First-principles data

MACE-MPA-0 (machine-learned potential) run on Heusler Co2MnGa [Fm-3m], +1.6% uniaxial strain along [110] (remark: without LO-TO splitting) finished: highest Γ-point phonon frequency = 224 1/cm [observed: Co2MnGa (Fm-3m): highest zone-centre phonon = 260 cm⁻¹ (film, room-temperature infrared reflectance and transmittance)]
LDA run on AgHg2GaS4 [I-42m], +1% biaxial strain in the (001) plane (remark: without LO-TO splitting) finished: highest Γ-point phonon frequency = 339 1/cm
HSE06+D3(BJ) run on HfZr3Se6Te2 [P3m1], -1.5% biaxial strain in the (0001) plane finished: calculated band-gap energy = 0.00 eV
LDA run on RuAuSn4 [P4/mmm] finished: E_form = -0.09 eV/atom